DFT results

compound, space group, measured, theory, result
Tl2Mg(CO3)2, R-3, -, HSE06, computed least direct gap 4.53 eV; computed band gap with spin-orbit coupling 3.46 eV
Cu2CdGeTe2Se2, C2, -, HSE06+D3, computed least direct gap 0.95 eV; computed band gap with spin-orbit coupling 0.82 eV; density 6.09 g/cm³; energy above competing phases 9 meV/atom
Ag2CdSnSeS3, Pc, -, HSE06, computed least direct gap 1.50 eV; computed band gap with spin-orbit coupling 1.48 eV; density 5.02 g/cm³; energy above competing phases -3 meV/atom
A-site-ordered spinel CuInCr4S8, -, -, HSE06, computed least direct gap 1.84 eV
silver manganese fluoride (Ag3MnF7), P4/mnc, -, HSE06, computed least direct gap 2.51 eV; computed band gap with spin-orbit coupling 2.46 eV
CuIn5S8 thiospinel, -, "CuIn5S8 (alloy, Fd-3m): smallest direct gap = 1.62 eV (300 K, photoresponse edge of a surface barrier)", HSE06, computed least direct gap 1.16 eV
layered α-lithium aluminate, -, density = 3.41 g/cm³ (α), HSE06, computed least direct gap 8.57 eV; density 3.43 g/cm³; energy above competing phases -81 meV/atom
silver indium tin selenide (AgInSnSe4), I-4, -, HSE06, computed least direct gap 1.62 eV
scheelite-type rubidium pertechnetate, -, -, HSEsol, computed least direct gap 5.14 eV; computed band gap with spin-orbit coupling 5.14 eV; density 3.72 g/cm³; energy above competing phases -160 meV/atom
potassium mercury telluride (K2HgTe2), Ibam, -, HSE06, computed least direct gap 2.05 eV
magnesium indium chromium sulfide (MgInCrS4), Imma, -, HSE06, computed least direct gap 2.68 eV
brownmillerite Sr2In2O5, Ima2, -, HSEsol, computed least direct gap 2.32 eV; density 5.92 g/cm³; energy above competing phases 43 meV/atom
cesium magnesium telluride (Cs2MgTe2), Ibam, -, HSE06, computed least direct gap 3.38 eV; computed band gap with spin-orbit coupling 3.08 eV
KGeON, Pca21, -, HSE06, computed least direct gap 4.55 eV; computed band gap with spin-orbit coupling 4.54 eV
Na3GdI3Br3, R3, -, HSE06, computed least direct gap 4.36 eV
Lu2Se2S, R-3m, -, HSE06, computed least direct gap 2.84 eV; computed band gap with spin-orbit coupling 2.18 eV
Ga2Si2O7, P21/c, -, HSE06, computed least direct gap 5.84 eV; computed band gap with spin-orbit coupling 5.80 eV
Al10Si2O19, Pm, -, HSE06, computed least direct gap 5.80 eV
Rb2LiAsO4, Cmc21, -, HSE06, computed least direct gap 5.71 eV
Ga2GeTe, I-42d, -, HSE06, computed least direct gap 1.14 eV; computed band gap with spin-orbit coupling 0.95 eV
Cs2Te, Pnma, "band gap = 3.2 eV (p-type), band gap = 3.3 eV", HSE06, computed least direct gap 2.56 eV; computed band gap with spin-orbit coupling 2.40 eV
ordered Ga0.75Al0.25P, P-43m, -, r²SCANh, computed least direct gap 2.40 eV; computed band gap with spin-orbit coupling 2.33 eV; density 3.69 g/cm³; energy above competing phases 4 meV/atom
lanthanum indium oxide (La3In5O12), Ia-3d, -, HSE06, computed least direct gap 3.71 eV; computed band gap with spin-orbit coupling 3.70 eV; density 6.61 g/cm³; energy above competing phases 27 meV/atom
ZnAlAsSe, Pmn21, -, r2SCAN, computed least direct gap 2.11 eV